Calculated properties

Al2Cu3 (R-3m) / PBEsol / volume: 13 Å³ per atom
fcc La (Fm-3m) / optB86b-vdW / volume: 35 Å³ per atom [measured: volume = 37.03 Å³/atom (diffraction)]
AlB3P4 (Imm2) / PBE+D3(BJ) / volume: 17 Å³ per atom
rhombohedral perovskite RbGeI3 / PET-OMat-S (machine-learned potential) / elastic constant C44: 3.57 GPa / Poisson's ratio (Hill average): 0.236 / longitudinal speed of sound in a polycrystal: 1.793 km/s / transverse speed of sound in a polycrystal: 1.054 km/s / elastic Debye temperature: 96.73 K
Ti3GeO8 (Cmmm), (010)-plane biaxial strain: +2.4%, cell clamped out of plane / PBE / hole mass (harmonic mean over directions): 2.164 m_e / energy relative to the unstrained cell: 20.38 meV/atom / mean in-plane stress, positive in tension: 12.40 GPa
LaAgGa3 (I-4m2) / PBEsol (remark: doubtful: it includes the strain energy of another functional's geometry) / formation energy: -0.5 eV per atom
GeC2O6 (C2) / PBE / transverse speed of sound in a polycrystal: 4.430 km/s / elastic Debye temperature: 696.4 K
W3MoGe3Si5 (P4mm), (001)-plane biaxial strain: +2.4%, cell clamped out of plane / PBEsol / mean distance to the nearest neighbour: 2.609 Å / shortest distance from Si to its first shell of neighbours: 2.575 Å / longest distance from Si to its first shell of neighbours: 2.729 Å
GeSe2 (P63/mmc) / LDA (remark: doubtful: it includes the strain energy of another functional's geometry) / energy relative to the Fdd2 structure: 204.1 meV/atom
ThCr2Si2-type KNi2Se2 / PBE / density of states within about 0.2 eV of the Fermi level: 1.196 states/eV per atom
In3GaP4 (R3m) / GFN1-xTB (tight binding) / volume: 25 Å³ per atom
rutile VO2 (P42/mnm), no spin / HSE06 / calculated band gap: 0.0 eV [measured: VO2 (monoclinic, P21/c): band gap = 0.7 eV (low-temperature semiconducting phase)]
CsTiICl2 (P4/mmm) / PBEsol / net magnetic moment: 0.4 μB per atom
Ta7WC6Si2 (Cm) / MACE-MPA-0 (machine-learned potential) / lowest optical phonon at the zone centre (negative if imaginary): 56.31 cm⁻¹
InGaS2, 2D form / PBE+D3(BJ) (remark: doubtful) / electron affinity: 4.4 eV
WMoS3Te (P3m1), (0001)-plane biaxial strain: +3%, cell clamped out of plane / PBE0@PBE (remark: doubtful: the step to a band edge, which was taken from another method's bands, may not hold here) / calculated band gap: 1.2 eV